Simulation summary

With BLYP, we obtain for orthorhombic thulium orthoferrite (remark: 4f moments left out) a spin moment at the Fe site of 3.52 μB.
Calculations on LaV2Al20 [Fd-3m] with revTPSS yield a formation enthalpy of -0.21 eV/atom.
Calculations on CuAu-type NbIr with HSEsol yield a cell length a of 2.828 Å and a c-axis lattice parameter of 3.837 Å. As measured, it has a = 2.848, c = 3.859 Å (diffraction).
With CAM-B3LYP, we obtain for calcite-type gallium borate (at the r²SCAN equilibrium geometry) a calculated band gap of 9.62 eV.
Calculations on rutile zinc fluoride [P4_2/mnm] with r2SCANh yield a volume of 11.4 Å^3/atom. In the lab, it shows a volume of 11.56 Å³/atom (diffraction).
Calculations on NaCl-type yttrium antimonide with DFT-LDA yield an isotropic modulus of rigidity of 40.2 GPa, an orientation-averaged Young's modulus of 101 GPa, an isotropic Poisson's ratio of 0.260, a single-crystal elastic constant C11 of 176 GPa, a single-crystal elastic constant C12 of 17.4 GPa and a single-crystal elastic constant C13 of 17.4 GPa.
With BEEF-vdW, we obtain for Heusler LiPd2Ge [Fm-3m] a formation enthalpy of -0.57 eV/atom.
With BLYP, we obtain for scheelite-type sodium periodate [I4_1/a] a cell length a of 5.481 Å and a c-axis lattice parameter of 12.645 Å. When it is measured, a = 5.34, c = 11.956 Å (scheelite, 303 K, X-ray powder diffraction).
Calculations on stannite-type copper cobalt tin sulfide (at the r²SCAN equilibrium geometry) with PBE0 yield a calculated band gap of 2.20 eV.
With r2SCAN meta-GGA, we obtain for B2 YIr [Pm-3m] a spin moment at the Ir site of 0.23 μB.
With r2SCAN0, we obtain for L12 Pd3Sn [Pm-3m] a cell length a of 3.978 Å. Measurements on it find a = 3.978 Å (ordered Cu3Au type).
Calculations on CsCuZrS3 [Cmcm] with RPBE yield a cell length a of 3.856 Å, a unit-cell parameter b of 16.065 Å and a c-axis lattice parameter of 9.980 Å. In experiments on it, a = 3.781 Å (single crystal, 293 K, single-crystal X-ray diffraction, on the paper's own axes).
With SCAN, we obtain for ZnSeO3 [Pbca] a formation enthalpy of -1.21 eV/atom. Measurements on ZnSeO3 (phase not stated) find a formation enthalpy of -155.9 kcal/mol, or -1.352 eV/atom (298 K).
With HSEsol, we obtain for wurtzite CdS [P63mc] a single-crystal elastic constant C33 of 99.8 GPa, a single-crystal elastic constant C44 of 16.4 GPa and a single-crystal elastic constant C66 of 18.2 GPa. Experiment gives it a C33 of 93.7 GPa (300 K), a C44 of 15 GPa and a C66 of 16.3 GPa (300 K).
Calculations on titanite-type CaSi2O5 [C2/c] with revTPSS yield a calculated band gap of 5.10 eV.
With r2SCAN meta-GGA, we obtain for tetragonal Nb5Ge3 [I4/mcm] a volume of 16.7 Å^3/atom.